Cs2AgBiCl6 double perovskite (space group Fm-3m) | r2SCANh | mean atomic volume: 31.6 A^3/atom [observed: volume 31.43 Å³/atom (293 K, diffraction)]
rhombohedral cesium germanium chloride (space group R3m) | HSE06+D3 | mean atomic volume: 30.8 A^3/atom
LiF (space group Fm-3m) | r2SCAN | mean atomic volume: 8.0 A^3/atom [observed: volume 8.17 Å³/atom (diffraction)]
zircon dysprosium vanadate | HSE06+D3 | mean atomic volume: 12.9 A^3/atom [observed: volume 13.34 Å³/atom (diffraction)]
Sr3Ga3TaSi2O14 (space group P321) | r2SCANh | mean atomic volume: 13.1 A^3/atom [observed: volume 13.15 Å³/atom (diffraction)]
antifluorite K2O (space group Fm-3m) | PBE | mean atomic volume: 22.7 A^3/atom [observed: volume 22.22 Å³/atom (diffraction)]
ErSi (erbium monosilicide) (space group Cmcm) | revPBE+D3 | mean atomic volume: 20.1 A^3/atom [observed: volume 20.49 Å³/atom (diffraction)]
Gd3Ga5O12 (space group Ia-3d) | BLYP | mean atomic volume: 12.6 A^3/atom [observed: volume 11.87 Å³/atom (diffraction)]